DD-r2SCANH with spin-orbit coupling run on cubic BeO3Th (Pm-3m) finished: DD-r²SCANH direct–fundamental gap difference E_g,dir − E_g = 0.00 eV
r2SCAN+rVV10 run on trigonal O6Rb2SiTe (P-31c) finished: calculated band-gap energy = 3.77 eV
DFT (r2SCAN) run on cubic CaGePd (P213) finished: formation enthalpy = -0.74 eV per atom
DFT (r2SCAN) run on CoOs3Al5 (Cmcm) finished: cell volume per atom = 13.2 A^3/atom
DFT-PBE run on TmNi3Be2 (P6/mmm) (remark: 4f moments left out) finished: magnetic moment = 0.00 μB per atom
r2SCAN+U run on MgV3O4 (P4/mmm) finished: formation enthalpy = -2.34 eV per atom
DFT (r2SCAN) run on monoclinic Cr2Se6V3 (C2/m) finished: formation enthalpy = -0.94 eV per atom
r2SCAN+rVV10 run on triclinic Cu2GeO5 (P-1) finished: calculated band-gap energy = 0.87 eV
r2SCAN+D4 run on triclinic F2Hg3O2 (P-1) finished: formation enthalpy = -0.92 eV per atom
DFT (r2SCAN) run on trigonal F6MgSi (P312) finished: cell volume per atom = 10.2 A^3/atom
DFT (r2SCAN) run on rhombohedral ClEuO (R-3m) finished: cell volume per atom = 21.0 A^3/atom [experimental value: ClEuO (P4/nmm): volume = 17.54 Å³/atom (diffraction)]
DFT (r2SCAN) run on tetragonal Ir5PTa (P4/mmm) finished: formation enthalpy = -0.64 eV per atom
r2SCAN+U+rVV10 run on monoclinic Cl3Cr2Cs2F3 (Cc) finished: maximum local magnetic moment = 3.07 Bohr magnetons, volume magnetization μ_0M = 0.00 T, energy by which FM order is favored over the best competing order = -10.3 meV per magnetic atom
PBE+U run on monoclinic CoF6Mn (C2) finished: formation enthalpy = -2.46 eV per atom
r2SCAN+U run on SrCrO2 (Cmcm) finished: maximum local magnetic moment = 2.84 Bohr magnetons, volume magnetization μ_0M = 0.00 T, energy by which FM order is favored over the best competing order = -196 meV per magnetic atom
DFT (r2SCAN) run on monoclinic Mn2Sn3 (C2/m) finished: maximum local magnetic moment = 3.88 Bohr magnetons, volume magnetization μ_0M = 0.00 T, unsigned degree of spin polarisation at E_F = 0.0 %, energy by which FM order is favored over the best competing order = -121 meV per magnetic atom
DFT (r2SCAN) run on monoclinic F8HgPb (C2/m) finished: formation enthalpy = -1.48 eV per atom
DFT-PBE run on cubic Co3Ni (Pm-3m) finished: maximum local magnetic moment = 1.75 Bohr magnetons, volume magnetization μ_0M = 1.52 T, unsigned degree of spin polarisation at E_F = 75 %, energy by which FM order is favored over the best competing order = 130.2 meV per magnetic atom
DFT (r2SCAN) run on defect chalcopyrite HgGa2Se4 (I-4) finished: ε_elec from r2SCAN = 7.62
hybrid DFT (HSE06) run on cubic AlFeH6Li (F-43m) finished: calculated band-gap energy = 4.14 eV
DFT (r2SCAN) run on orthorhombic N5Nb3 (Pnma) finished: bulk modulus B = 298 GPa
hybrid DFT (HSE06) run on orthorhombic I4Li2Te (Cmcm) finished: calculated band-gap energy = 1.59 eV
DFT (r2SCAN) run on orthorhombic ClCsO4 finished: magnetic moment = 0.00 μB per atom
derived from diffusion Monte Carlo on cohesion (with LDA's fixed nodes, against r2SCAN+rVV10) run on orthorhombic ClH (Cmc21) finished: cohesive-energy reduction from diffusion quantum Monte Carlo = 0.03 eV per atom
DFT (r2SCAN) run on tetragonal CuO16Pt11 (I-42m) finished: formation enthalpy = -0.57 eV per atom
DFT-PBE run on monoclinic Hf2KLuO6 (P21/m) finished: magnetic moment = 0.00 μB per atom
DFT-PBE run on rhombohedral Al2Be9Cu6Y2 (R-3m) finished: cell volume per atom = 12.1 A^3/atom
hybrid DFT (HSE06) run on tetragonal CaTiO3 (I4/mcm) finished: calculated smallest valence-to-conduction band separation at the same k-point = 3.86 eV [experimental value: CaTiO3 (orthorhombic perovskite, Pnma): smallest direct gap = 3.5 eV (Gamma-Gamma, approximate)]
DFT (r2SCAN) run on orthorhombic Mn2Ni3Sb3Sc (Imm2) finished: magnetic moment = 0.90 μB per atom
DFT-PBE run on orthorhombic Br2HfO4Tm2 (Ccce) finished: formation enthalpy = -3.07 eV per atom
DFT-PBE run on cubic CaPt (Pm-3m) finished: formation enthalpy = -0.84 eV per atom
DFT-PBEsol run on tetragonal As4CsNdRu4 (P4/mmm) finished: cell volume per atom = 20.8 A^3/atom